Calculated properties

C14 MoBe2 (P63/mmc) / r2SCAN+rVV10 / plasma frequency along a: 3.34 eV / plasma frequency along b: 3.34 eV / plasma frequency along c: 4.48 eV / highest plasma frequency of any direction: 4.48 eV
rhombohedral Sr₃ScGaO₆ (R3̄c), temperature: 300 / Boltzmann equation in PET-OMat, on a structure that the potential relaxed and DFT didn't / share of the lattice thermal conductivity that is tunnelling between modes at 300 K by the Boltzmann equation in a learned potential: 15.11 % / share of the heat-carrying phonons' scattering that is by four-phonon collisions at 300 K by the Boltzmann equation in a learned potential: 5.6 % / free path beyond which half of the heat is carried at 300 K by the Boltzmann equation in a learned potential: 15.2 nm / lattice thermal conductivity along a at 300 K by the Boltzmann equation in a learned potential: 3.82 W/(m K) / lattice thermal conductivity along b at 300 K by the Boltzmann equation in a learned potential: 3.82 W/(m K) / lattice thermal conductivity along c at 300 K by the Boltzmann equation in a learned potential: 6.91 W/(m K)
rhombohedral Mo₂O₃ (R3̄c) / r2SCAN / energy of formation: -1.9 eV/atom
Li2MgBr4 (Cmmm) / r2SCAN+rVV10 / bulk modulus: 25 GPa
tetragonal CaB₂C₂ (I4/mcm) / r2SCAN+rVV10 / density: 2.72 g/cm³ / energy above competing phases: -80 meV/atom / cohesive energy: 6.49 eV/atom
SrPb2O3 (Pnma) / HSE06+D3 / volume: 20 Å³/atom
(112̄2) trigonal GaThSbO₆ surface (P312) / r2SCAN / surface energy: 1.3 J/m2
monoclinic NbVO₄ (C2/m) / r2SCAN+U / lowest optical vibration at Γ: 105 cm⁻¹
Zr2(PO4)2(SO4) (Pc) / r2SCAN / electronic permittivity by r2SCAN: 2.90
rhombohedral Gd₆WO₁₂ (R3̄) / Boltzmann equation in r2SCAN (remark: without scattering by spins) / ratio of the best direction's lattice thermal conductivity to the worst's at 300 K by the Boltzmann equation in r2SCAN: 1.29 / lattice thermal conductivity in its worst direction at 300 K by the Boltzmann equation in r2SCAN: 3.65 W/(m K) / mean lattice thermal conductivity in r2SCAN at 300 K: 4 W/(m K)
MgPd2Pt5 (I4/mmm), (112) surface / r2SCAN+rVV10 / surface energy: 2.2 J/m2
V2SiO5 (P-1) / r2SCAN / volume: 10 Å³/atom
paraelectric Sn₂P₂S₆ / r2SCAN+rVV10 / volume: 23 Å³/atom; vs lab value: volume 22.66 Å³/atom (diffraction)
tetragonal FeCo₄Ni₇ (P4/mmm) / r2SCAN / largest atomic moment: 3.13 μB / magnetisation: 1.41 T / size of the spin polarisation at Fermi level: 61 % / lead of parallel spins over the best other order: 40 meV per magnetic atom
rhombohedral Ta₅W₂ (R3̄m) / the Boltzmann equation for a metal (on r2SCAN's electron-phonon coupling, with PBEsol's spin-orbit correction) / mean free path of electrons at 300 K: 5.4 nm / phonon-limited resistivity at 300 K: 15.98 μΩ cm / resistivity at 300 K of a square wire 8 nm wide in r2SCAN, with any correction for spin-orbit coupling: 22.8 μΩ cm / Drude lifetime of the electrons at 300 K in r2SCAN, with any correction for spin-orbit coupling: 8.1 fs / ratio of the highest to the lowest resistivity by direction in r2SCAN, with any correction for spin-orbit coupling: 1.26 / phonon-limited resistivity at 300 K along the best direction in r2SCAN, with any correction for spin-orbit coupling: 14.87 μΩ cm
tetragonal Mg₂VO₃ (I4/mmm) / r2SCAN / density: 4.29 g/cm³ / energy above competing phases: 29 meV/atom / cohesive energy: 5.48 eV/atom